Task: estimate the r2SCAN+U result for Cd2CoWO6 [P21/c].
Answer: cell volume per atom 11.5 Å³/atom

Q: What does HSE give for In₂Si₂O₇ [C2/m, no. 12]?
A: The total magnetic moment per atom is 0.00 Bohr magnetons per atom.

Task: estimate the r²SCAN result for Ga₄NiGd [Cmcm, no. 63].
Answer: theoretical band gap 0.00 eV

Q: What does r2SCAN+rVV10 give for LiNbO3-type NiPbO₃?
A: The calculated density is 9.04 g/cc, the cohesive energy of the solid is 4.45 eV atom⁻¹ and the electronic DOS g(EF) is 0.086 per eV per atom.

Task: estimate the r²SCAN result for MoTi₂B₂ [P4/mbm, no. 127].
Answer: calculated density 6.19 g/cc, energy relative to competing phases 21 meV per atom, cohesive energy of the solid 6.19 eV atom⁻¹ and electronic DOS g(EF) 0.47 per eV per atom

Task: estimate the r²SCAN result for NiLaF₇ [P1̄, no. 2].
Answer: theoretical minimum vertical gap between the valence and conduction bands 2.08 eV

Q: What does r2SCAN with independent particles and G0W0's gap, where absorption reaches 1 per μm give for Zn₂KPS [I4mm, no. 107] (gap: G0W0, wavelength: 589, thickness: 500) (remark: by direct transitions alone, 0.09 eV above the indirect gap)?
A: The absorption onset (α = 1 μm⁻¹) is 3.25 eV.

Q: What does r²SCAN give for MoCrSr₂O₅ [I4mm, no. 107]?
A: The calculated density is 5.59 g/cc, the energy relative to competing phases is 200 meV per atom, the cohesive energy of the solid is 5.46 eV atom⁻¹ and the electronic DOS g(EF) is 0.15 per eV per atom.

Q: What does r²SCAN give for BeYO₂F [Cmcm, no. 63]?
A: The cell volume per atom is 11.6 Å³/atom.

Q: What does PBE+U give for Fe₂OCl₂ [Fddd, no. 70]?
A: The maximum local moment m_max is 3.32 Bohr magnetons, the volume magnetization μ0M is 0.00 T and the min(E_non-FM) − EFM is -57 meV per magnetic atom.

Task: estimate the r2SCAN+U result for Fe₂NiF₆ [C2/m, no. 12].
Answer: formation enthalpy -2.40 eV atom⁻¹

Task: estimate the HSE result for VCuCs₂S₄ [Fddd, no. 70].
Answer: theoretical band gap 2.29 eV

Q: What does r2SCAN+rVV10 give for BaIr2Sb2 [I4/mmm]?
A: The total magnetic moment per atom is 0.00 Bohr magnetons per atom.

Q: What does r²SCAN give for KInF4 [Cmc21]?
A: The total magnetic moment per atom is 0.00 Bohr magnetons per atom.

Task: estimate the r²SCAN result for NbIn₂S₂ [R3m, no. 160].
Answer: total magnetic moment per atom 0.00 Bohr magnetons per atom

Task: estimate the r2SCAN+rVV10 result for Sr2CuFeO4 [P4/mmm].
Answer: calculated density 5.12 g/cc, energy relative to competing phases 63 meV per atom and cohesive energy of the solid 5.25 eV atom⁻¹

Task: estimate the HSE result for Cu₃SrO₄ [P4/mmm, no. 123].
Answer: theoretical minimum vertical gap between the valence and conduction bands 3.05 eV

Task: estimate the r²SCAN result for Nb₇B₂C₆ [P3̄m1, no. 164].
Answer: calculated density 7.60 g/cc, cohesive energy of the solid 7.53 eV atom⁻¹ and electronic DOS g(EF) 0.38 per eV per atom

Task: estimate the r²SCAN result for SrBe₂BO₇P [Pc, no. 7].
Answer: formation enthalpy -2.90 eV atom⁻¹

Task: estimate the r2SCAN+rVV10 result for Sn₂InCsS₆ [P3̄1m, no. 162].
Answer: total magnetic moment per atom 0.00 Bohr magnetons per atom

Task: estimate the r2SCAN+rVV10 result for CdBaOSe [P6₃mc, no. 186].
Answer: total magnetic moment per atom 0.00 Bohr magnetons per atom

In the lab, Au2USi2 (I4/mmm) shows a band gap of 0 eV (a metal, no gap).
Q: What does r²SCAN give for Au₂USi₂ [I4/mmm, no. 139]?
A: The theoretical band gap is 0.00 eV.

Q: What does r2SCAN+U+rVV10 give for MgMn3NCl5 [P21/m]?
A: The formation enthalpy is -1.43 eV atom⁻¹.

Q: What does HSE give for Cs3Sn2Br9 [P3m1]?
A: The theoretical minimum vertical gap between the valence and conduction bands is 1.37 eV.